InSnCu4 in F-43m was studied in DFT-PBEsol, where its theoretical band gap equals 0.00 eV. cubic perovskite SrFeO$_{3}$ in Pm-3m ((110) biaxial strain, ε = -1.5%) was studied in DFT-HSE06, where its theoretical band gap equals 0.00 eV. Experimentally, SrFeO3 (Pm-3m) has a band gap of 0.0 eV (film, ellipsometry). Within r²SCAN+rVV10+SOC, orthorhombic NbVMo$_{4}$ in Cmmm is found to have a theoretical band gap of 0.00 eV. LaGaSi2 in P-3m1 (on the lattice of LaAlSi2) was studied in DFT-HSE06, where its theoretical band gap equals 0.00 eV.